Q: What does LDA give for tetragonal CuSnO<sub>2</sub> (copper tin oxide) (#99) (remark: doubtful: it relaxed to a cell whose proportions differ from the given one's by over 8%; without LO-TO splitting)?
A: The highest-frequency Γ mode without LO–TO splitting is 550 cm⁻¹.

Task: estimate the r2SCAN+D3(BJ) result for tetragonal Ga<sub>3</sub>AlAs<sub>4</sub> (gallium aluminum arsenide) (#115) (+2% (001) biaxial strain) (remark: without LO-TO splitting).
Answer: highest-frequency Γ mode without LO–TO splitting 376 cm⁻¹

Task: estimate the PBE result for a two-dimensional crystal of CdGeCl<sub>6</sub> (remark: without LO-TO splitting).
Answer: highest-frequency Γ mode without LO–TO splitting 322 cm⁻¹

Q: What does PBE+D3(BJ) give for AlS (P63mc) (on the lattice of GaS) (remark: without LO-TO splitting)?
A: The highest-frequency Γ mode without LO–TO splitting is 494 cm⁻¹.

Task: estimate the PBEsol result for vacancy-ordered double perovskite cesium hexachloroplatinate(IV) (Fm-3m) (remark: without LO-TO splitting).
Answer: highest-frequency Γ mode without LO–TO splitting 334 cm⁻¹
When Cs2PtCl6 (Fm-3m) is measured, the highest zone-centre phonon is 335 cm⁻¹ (powder, Raman).

Q: What does PBE give for rhombohedral Li<sub>2</sub>TaNbO<sub>6</sub> (lithium tantalum niobium oxide) (#148) (remark: without LO-TO splitting)?
A: The highest-frequency Γ mode without LO–TO splitting is 868 cm⁻¹.

Task: estimate the PET-OMat-S (machine-learned potential) result for cubic IrCoAgAl intermetallic (#216) (remark: without LO-TO splitting).
Answer: highest-frequency Γ mode without LO–TO splitting 261 cm⁻¹

Task: estimate the rev-vdW-DF2 result for monoclinic SnPtS<sub>2</sub>Se<sub>2</sub> (#10) (remark: without LO-TO splitting).
Answer: highest-frequency Γ mode without LO–TO splitting 298 cm⁻¹